Computed values

At the PBE level, Mo3N7W4 (P-6m2, no. 187) (+2.4% equibiaxial strain in (11-20)) shows a N(E) within ~0.4 eV of EF of 0.582 states/eV per atom.

According to MEAM (force field), CoFe2Mn (P3m1, no. 156) has a C44 of 42.73 GPa, a Poisson's ratio νH in the Hill approximation of 0.366, a polycrystalline longitudinal elastic wave velocity vl of 5.522 km s⁻¹, a transverse elastic wave velocity in the polycrystal of 2.535 km s⁻¹ and an elastic-constant Debye temperature TD of 374.9 K.

According to PBE, Li2S4SbSc (C2/m, no. 12) has an electron effective mass m* of 0.90 m_e.

At the LDA level, hcp Sc (P63/mmc, no. 194) (remark: without LO-TO splitting) shows a highest-frequency Γ mode without LO–TO splitting of 232 cm⁻¹. When it is measured, the highest zone-centre phonon is 230.5 cm⁻¹ (inelastic neutron scattering).